First-principles data

With r²SCAN, we obtain for ordered Cd0.8Zn0.2Se in I-4m2 (remark: without LO-TO splitting) an ω_max(Γ) of 211 1/cm.
With HSE, we obtain for TiPdSn in F-43m (on the lattice of HfPdSn) (remark: without LO-TO splitting) an ω_max(Γ) of 188 1/cm.
Calculations on HfPd2In in Fm-3m with GGA-PBEsol (remark: without LO-TO splitting) yield an ω_max(Γ) of 156 1/cm.
With rVV10, we obtain for Mo3S4SeTe in Cm (at 4 GPa) (remark: without LO-TO splitting) an ω_max(Γ) of 423 1/cm.
With r²SCAN, we obtain for LuCoPO in P4/nmm (+0.75% biaxial strain in the (001) plane) (remark: without LO-TO splitting) an ω_max(Γ) of 563 1/cm.
Calculations on Mg2Pd3Sb in P-3m1 (-1.2% biaxial strain in the (0001) plane) with r²SCAN (remark: without LO-TO splitting) yield an ω_max(Γ) of 268 1/cm.
Experimentally, GaN (F-43m) has a highest zone-centre phonon of 552 cm⁻¹. With HSE, we obtain for rock-salt gallium nitride (remark: without LO-TO splitting) an ω_max(Γ) of 257 1/cm.
With N12, we obtain for SrSiF6 in Fm-3m (remark: without LO-TO splitting) an ω_max(Γ) of 708 1/cm.
With GGA-PBEsol, we obtain for YLi4Ag in F-43m (remark: without LO-TO splitting) an ω_max(Γ) of 540 1/cm.
Calculations on NbRu3Si4 in R3 (on the lattice of NbCo3Si4) with r²SCAN (remark: without LO-TO splitting) yield an ω_max(Γ) of 513 1/cm.
Calculations on InGaSc4N6 in Cm with GGA-PBEsol (remark: without LO-TO splitting) yield an ω_max(Γ) of 663 1/cm.
With GGA-PBEsol, we obtain for B20 PdAl (remark: without LO-TO splitting) an ω_max(Γ) of 345 1/cm.